{"compound": "NbW5Ta2", "space_group": "I4/mmm", "method": "PBEsol+DMFT", "largest lasting moment of a d shell in the paramagnet [μB]": 0.029, "largest instantaneous moment of a d shell [μB]": 1.697, "mass enhancement of the quasiparticles": 1.008}
{"compound": "GaO8V3", "space_group": "Cm, monoclinic", "method": "PBEsol", "volume [Å³/atom]": 11}
{"compound": "Co2Ge2Hf", "space_group": "I4/mmm, tetragonal", "method": "HSE06", "formation energy [eV/atom]": -0.3}
{"compound": "Al4Cu2Ru", "space_group": "I4/mmm, tetragonal", "method": "r2SCAN", "resistivity from phonons at 300 K (in the basal plane) [μΩ cm]": 30.23, "resistivity from phonons at 300 K (along c) [μΩ cm]": 26.42, "electron-phonon coupling constant λ": 0.621, "electrons' mean free path at 300 K [nm]": 4.660}
{"compound": "chalcopyrite copper thiogallate", "system": "under uniaxial strain of -2% in the [110] direction", "method": "HSE06", "theoretical band gap [eV]": 2.2, "expt.": "unstrained CuGaS2 (chalcopyrite, I-42d): band gap 2.38 eV (298 K)"}
{"compound": "GeNiPd", "space_group": "P4/nmm, tetragonal", "method": "HSE06", "remark": "without LO-TO splitting", "highest zone-center phonon frequency [cm-1]": 298}
{"compound": "GeMgO2S2Zn2", "space_group": "Pmm2, orthorhombic", "method": "r2SCAN", "remark": "doubtful: the cell and its end members may not have kept one structure", "energy of mixing from MgGeZn2O4 and MgGeZn2S4 in the Pmm2 structure [meV/atom]": 46.56}
{"compound": "Li2O4PbZn", "space_group": "I-42m, tetragonal", "method": "SevenNet-0 (machine-learned potential)", "elastic constant C44 [GPa]": 40.43, "Poisson's ratio (Hill average)": 0.328, "longitudinal speed of sound in a polycrystal [km/s]": 4.320, "transverse speed of sound in a polycrystal [km/s]": 2.188, "elastic Debye temperature [K]": 311.7}
{"compound": "chromium(III) phosphide", "space_group": "Cmcm, orthorhombic", "method": "TM", "theoretical band gap [eV]": 0.0}
{"compound": "MgCu2SiS4", "space_group": "Pmn21", "system": "+1% biaxial strain in the (001) plane", "method": "r2SCAN", "volume [Å³/atom]": 19, "expt.": "unstrained MgCu2SiS4 (Pmn21): volume 18.83 Å³/atom (293 K, diffraction)"}
{"compound": "AlInNi2Pt2Ti2", "space_group": "P-4m2, tetragonal", "system": "under uniaxial strain of +1% in the [001] direction", "method": "SevenNet-0 (machine-learned potential)", "volume [Å³/atom]": 15}
{"compound": "As2Bi2La6PSb", "space_group": "C2/m, monoclinic", "method": "LAK", "remark": "doubtful: it includes the strain energy of another functional's geometry", "energy of mixing from La6As2SbBi3 and La6As2SbP3 in the C2/m structure [meV/atom]": 14.30}
{"compound": "Ga2S2Te", "space_group": "I41md", "system": "+1.5% uniaxial strain along [100]", "method": "r2SCAN", "lattice constant c [Å]": 10.19, "density [g/cm³]": 4.180, "mean distance to the nearest neighbour [Å]": 2.352, "shortest distance from Te to its first shell of neighbours [Å]": 2.561, "longest distance from Te to its first shell of neighbours [Å]": 2.573, "mean transverse strain [%]": -0.271}
{"compound": "BaSrZnAs2", "space_group": "Cmc21", "method": "HSE06", "volume [Å³/atom]": 29}
{"compound": "GaN3Sc2", "space_group": "I4/mmm, tetragonal", "system": "under an applied pressure of 6 GPa", "method": "HSE06", "volume [Å³/atom]": 11}
{"compound": "NiPdPtSi3", "space_group": "R3m, rhombohedral", "method": "PBEsol", "bulk modulus [GPa]": 155}